Formula  Space group  System  Theory  Remark  B<sub>0</sub> [GPa]  lab value
Ag<sub>2</sub>AsIPb  No. 156  -  MACE-MPA-0 (machine-learned potential)  -  29  -
ilmenite-type MgGeO3  R-3  -  GGA-PBEsol  -  176  bulk modulus = 195 GPa (ilmenite, diamond-anvil powder XRD)
NaPF6  R-3  -  LDA  -  46  -
KBC7  Amm2  -  PET-OMAD-S (machine-learned potential)  -  99  -
GeMg<sub>2</sub>O<sub>4</sub>  No. 164  -  rigid-ion Morse (force field)  -  108  GeMg2O4 (Pnma): bulk modulus = 124.6 GPa (powder, synchrotron XRD in a diamond-anvil cell)
AuCsO  No. 63  -  PBE+U+D3  -  18  -
Co<sub>2</sub>NiRh  No. 156  -  SevenNet-l3i5 (machine-learned potential)  -  226  -
ordered PbZr<sub>0.5</sub>Ti<sub>0.5</sub>O<sub>3</sub>  No. 99  -  r²SCAN  -  108  PbZr0.5Ti0.5O3 (alloy): bulk modulus = 76 GPa (ceramic, sample possibly porous)
F<sub>3</sub>KSn  No. 221  -  SevenNet-l3i5 (machine-learned potential)  -  42  -
HfVSi2  Pmmm  -  PET-MAD-S 1.6 (machine-learned potential)  -  137  -
cinnabar HgTe  -  -  PBE+D3(BJ)  -  30  HgTe (phase not stated): bulk modulus = 47.6 GPa (4 K, adiabatic)
rock-salt NV  No. 225  -  LDA  -  362  NV (Fm-3m): bulk modulus = 267.7 GPa (film, from elastic constants measured by line-focus acoustic microscopy)
cubic perovskite KMnF3  Pm-3m  -  GGA-PBE  -  62  bulk modulus = 64.89 GPa (cubic perovskite, 298 K, adiabatic, from single-crystal elastic constants, ultrasonic pulse)
TaVN2  Pmm2  -  PET-MAD-S 1.6 (machine-learned potential)  -  294  -
Ti2Ni2GaP  R3m  -  PET-OMat-S+D3(BJ) (machine-learned potential)  -  156  -
Li2AgH3  C2/m  -  SevenNet-0+D3(BJ) (machine-learned potential)  -  69  -
CGeSnTi  No. 25  -  MACE-MPA-0 (machine-learned potential)  doubtful: it relaxed to a cell whose proportions differ from the given one's by over 8%  68  -
ordered GeS<sub>0.5</sub>Se<sub>0.5</sub>  No. 166  -  GGA-PBEsol  -  68  -
orthorhombic MoNbTa2P4  Pmm2  -  PET-OMAD-S (machine-learned potential)  -  197  -
F<sub>2</sub>LiMg  No. 123  under 10 GPa  PET-OMAD-S (machine-learned potential)  -  82  -
CuInSn<sub>2</sub>  No. 51  -  SevenNet-l3i5 (machine-learned potential)  -  33  -
MoO<sub>9</sub>W<sub>2</sub>  No. 65  -  vdW-DF-cx  -  176  -
HfMo<sub>2</sub>N<sub>3</sub>  No. 12  -  GGA-PBEsol  -  331  -
ordered Ge<sub>0.25</sub>Si<sub>0.75</sub>  No. 63  -  r²SCAN  -  91  -
PbSnO3  Pm-3m  at 20 GPa  CHGNet 0.3.0 (machine-learned potential)  -  244  -
beta-MgPd<sub>3</sub>  No. 221  -  GGA-PBEsol  -  152  -
ordered Zn<sub>2</sub>Sn<sub>0.5</sub>Si<sub>0.5</sub>O<sub>4</sub>  No. 82  -  SevenNet-l3i5+D3(BJ) (machine-learned potential)  -  109  -
AsCrO<sub>4</sub>  No. 63  -  PET-OMat-S+D3(BJ) (machine-learned potential)  not the ground state  106  -
Rb2InGaSe4  I-42m  -  PET-OMat-S (machine-learned potential)  -  19  -
In<sub>3</sub>Pt<sub>2</sub>Sc  No. 160  -  PET-OMat-S (machine-learned potential)  -  89  -
2H-GaP  -  -  PET-OMAD-S (machine-learned potential)  -  77  GaP (F-43m): bulk modulus = 88.3 GPa
Cd<sub>2</sub>Pt  No. 225  -  MACE-MPA-0 (machine-learned potential)  -  77  -